Simulation summary

Compound; Space group; Case; Functional; Remark; Result; experiment
In5Pd2Sr; No. 71; -; MACE-MPA-0 (machine-learned potential); -; compression modulus 53 GPa; -
GeF4; No. 217; -; HSE06+BSE; -; "ground-state direct-exciton binding energy 3.802 eV; first bright exciton energy E_X 5.413 eV; refractive index at 589 nm including excitonic effects 1.416"; -
VHfTa2N4; No. 99; -; DFT (PBEsol); -; compression modulus 320 GPa; -
RbNbTe2; P-6m2; -; PET-OMat-S (machine-learned potential); -; enthalpy of formation -0.62 eV/atom; -
ordered Mg0.4Zn0.6Se; No. 160; -; DFT (PBEsol); -; static dielectric constant 9.1; -
WYN3; No. 6; -; r2SCAN meta-GGA; -; enthalpy of formation -1.18 eV/atom; -
Cd2HgS2Se; No. 119; -; r2SCAN meta-GGA; -; "C13 51.05 GPa; C33 67.15 GPa; C44 23.07 GPa; Poisson's ratio (Voigt–Reuss–Hill average) 0.374; v_L (polycrystal) 3.638 km/s; speed of sound (shear waves, polycrystal) 1.630 km/s"; -
PdAuSb2; P-3m1; -; HSE06 hybrid DFT; -; cell volume per atom 22.1 Å3/atom; -
AuSeCl; No. 2; -; HSE06+D3(BJ); -; cell volume per atom 25.5 Å3/atom; -
Mg4RbP2Sb; No. 123; -; PET-OMat-S (machine-learned potential); without LO-TO splitting; highest Γ-point phonon frequency 319 cm⁻¹; -
Bi2Sr3O8; No. 166; -; HSE06 hybrid DFT; -; cell volume per atom 17.0 Å3/atom; -
Ir2MoTa; No. 65; -; MS-B86bl; -; "density of states within about 0.2 eV of the Fermi energy 0.728 states/eV per atom; average Fermi velocity 5.423 10⁵ m/s"; -
AuHf4N2S; No. 187; -; r2SCAN+SOC; -; density of states within about 0.2 eV of the Fermi energy 0.336 states/eV per atom; -
ordered AlP0.6As0.4; No. 160; -; r2SCAN meta-GGA; -; effective mass of electrons 0.32 m₀; -
ordered Cd0.5Mg0.5Se0.25S0.75; No. 5; -; r2SCAN meta-GGA; -; hole effective mass (harmonic mean over directions) 0.540 m₀; -
ordered Ba0.5Sr0.5PtGe3; No. 38; uniaxial [001] strain of -1.5%; rev-vdW-DF2; -; "density of states within about 0.2 eV of the Fermi energy 0.328 states/eV per atom; strain energy per atom 1.339 meV atom⁻¹; tension-positive uniaxial stress -1.367 GPa"; -
CdCaK2P2; No. 115; -; DFT (PBEsol); -; enthalpy of formation -0.63 eV/atom; -
Mn2P; No. 140; shear strain of +3.6% between the [001] and [110] directions; DFT (PBEsol); -; "density of states within about 0.2 eV of the Fermi energy 1.203 states/eV per atom; strain energy per atom 4.379 meV atom⁻¹; τ 3.630 GPa"; -
ordered ZnS0.2Te0.8; No. 82; -; HSE06 hybrid DFT; -; enthalpy of formation -0.67 eV/atom; -
VCo3Al2; P4/mmm; -; DFT (PBEsol); -; cell volume per atom 11.4 Å3/atom; -
MnP-type VS; -; -; rev-vdW-DF2; -; cell volume per atom 13.4 Å3/atom; volume 14.11 Å³/atom (diffraction)
Sr4Au4In3Ag; P1; -; DFT (PBEsol); -; mean In–neighbor distance (10 nearest neighbors) 3.257 Å; -
IrCoGe2; No. 31; uniaxial [010] strain of +1%; r2SCAN meta-GGA; -; cell volume per atom 14.4 Å3/atom; -
AuPdZr2; No. 123; -; MS-PBEl; -; "density of states within about 0.2 eV of the Fermi energy 0.985 states/eV per atom; average Fermi velocity 5.177 10⁵ m/s"; -